| Crystal | Space group | Case | Functional | Atomic volume [Å³/atom] | measured |
|---|---|---|---|---|---|
| La2YAlO6 | R-3 | - | r2SCAN | 13.0 | - |
| IrSbTe | P2$_1$3, no. 198 | - | HSE06 | 21.9 | - |
| L10 VRh | - | under 12 GPa | rMS-RPBEl | 12.9 | VRh (P4/mmm) at ambient pressure: volume 13.58 Å³/atom (diffraction) |
| LaY2ScP4 | Imma | -0.75% biaxial strain in the (001) plane | SOGGA11 | 23.1 | - |
| CdAlInS$_2$Te$_2$ | C2, no. 5 | - | r2SCAN | 29.7 | - |
| Cu$_2$SiSe$_3$ | Cm, no. 8 | Imm2 site ordering | PET-OMat-S (machine-learned potential) | 21.3 | - |
| CoNiGeSi | Pm, no. 6 | +1% biaxial strain parallel to (001) | r2SCAN | 12.5 | - |
| Cs4Au2AsP | Amm2 | -2.4% uniaxial strain along [100] | PBEsol | 34.0 | - |
| Ir$_2$PbGa$_2$ | P6$_3$/mmc, no. 194 | - | MACE-MPA-0 (machine-learned potential) | 19.7 | - |
| Zn$_5$Te$_2$SSe$_2$ | P1, no. 1 | P1 chemical order, 67% hetero-pairs | r2SCAN+D4 | 23.9 | - |
| V$_2$Pt$_3$ | Immm, no. 71 | -1.5% biaxial strain parallel to (100) | MACE-MPA-0 (machine-learned potential) | 14.3 | - |
| PbSnTe2 | P4/mmm | -0.75% biaxial strain in the (001) plane | MS-PBEl | 32.7 | - |
| Pb$_3$CdSe$_4$ | I4/mmm, no. 139 | under 2 GPa | LDA | 25.5 | - |
| Au$_2$InSb | P2$_1$/m, no. 11 | P21/m chemical order, 60% hetero-pairs | PBEsol | 21.3 | - |
| ScPt$_2$Cu | P4/mmm, no. 123 | - | PBEsol | 14.8 | - |
| Hf3Nb3Ir2 | Pmm2 | - | r2SCAN+D3(BJ)-ATM+SOC | 17.9 | - |
| Ge4SSeSn4Te6 | Pm | (001)-plane biaxial strain: -2% | r2SCAN | 28.7 | - |
| ordered Hf$_{0.5}$Zr$_{0.5}$Fe$_2$ | F$\bar{4}$3m, no. 216 | +1% axial strain in the [001] direction | PET-OMat-S (machine-learned potential) | 14.3 | - |
| MnRuGe | P6$_3$/mmc, no. 194 | - | PBEsol | 13.2 | - |
| Li$_2$CN$_2$ | I4/mmm, no. 139 | -1% biaxial strain parallel to (001) | r2SCAN | 11.5 | unstrained Li2CN2 (I4/mmm): volume 11.78 Å³/atom (diffraction) |
| SrCaPd2Al4Si2 | C2 | - | PET-OMat-S (machine-learned potential) | 19.3 | - |
| Pu$_2$Ir | P$\bar{6}$2m, no. 189 | - | PBEsol | 22.2 | - |
| SnIrSSe$_3$ | Pm, no. 6 | - | rVV10 | 22.7 | - |
| In$_7$PAs$_4$Sb$_2$ | R3m, no. 160 | - | HSE06 | 29.9 | - |
| U$_2$Ta | I4/mmm, no. 139 | - | MACE-MPA-0 (machine-learned potential) | 19.7 | - |
| V$_3$Se | I$\bar{4}$2m, no. 121 | +4.5% axial strain in the [001] direction | HISS | 13.3 | - |
| NiPd$_3$Au$_3$Al | C222, no. 21 | - | PBEsol | 14.8 | - |
| SrCuZnAs$_2$ | F222, no. 22 | I$\bar{4}$m2 site ordering | PET-OMAD-S (machine-learned potential) | 19.7 | - |
| InAl$_5$P$_3$Sb$_3$ | P3m1, no. 156 | -0.8% biaxial strain parallel to (0001) | mBEEF | 25.1 | - |
| C$_2$H$_6$Br$_5$SeTa | Cmc2$_1$, no. 36 | +1.6% biaxial strain parallel to (100) | r2SCAN+rVV10 | 20.1 | - |
| AgCu$_2$I$_4$ | P$\bar{4}$2m, no. 111 | +2% biaxial strain parallel to (110) | PBEsol | 31.9 | - |
| MgAg$_2$ZrSe$_4$ | I$\bar{4}$, no. 82 | +1.2% biaxial strain parallel to (001) | r2SCAN | 27.6 | - |